{"formula": "AgZn2InSe4", "sg": "I-42m", "case": "-4.5% biaxial strain in the (001) plane, other dimensions held", "xc": "r2SCAN", "lowest optical phonon at the zone centre (negative if imaginary) [cm⁻¹]": 27.48}
{"formula": "ScCu4Al", "sg": "F-43m", "xc": "MS2", "remark": "doubtful: it includes the strain energy of another functional's geometry", "energy of formation [eV per atom]": -0.32}
{"formula": "Ge1 Si1 Zr4", "sg": "I422", "case": "(100) in-plane biaxial strain of -4.5%, no out-of-plane cell relaxation", "xc": "r2SCAN", "density of states within about 0.2 eV of the Fermi level [states/eV per atom]": 0.407, "energy relative to the unstrained cell [meV/atom]": 87.20, "mean in-plane stress, positive in tension [GPa]": -17.43}
{"formula": "Mg4BiSbAs2O12", "sg": "Amm2", "xc": "r2SCAN", "energy of formation [eV per atom]": -2.09}
{"formula": "RbK2NaBr4", "sg": "P2/m", "xc": "rSCAN", "volume [Å³ per atom]": 35.1}
{"formula": "Ba1 Ca1 Ge2 Zn2", "sg": "Imm2", "xc": "HSE06", "volume [Å³ per atom]": 25.2}
{"formula": "ScNiCoIn", "sg": "F-43m", "xc": "rev-vdW-DF2+SOC", "net moment [μB per atom]": 0.21}
{"formula": "MgZn3O4", "sg": "Pm", "xc": "DSH", "computed smallest direct gap [eV]": 4.495, "measured": "Mg0.25Zn0.75O (alloy, wurtzite, P63mc): band gap = 3.8 eV (film, 300 K, optical absorption)"}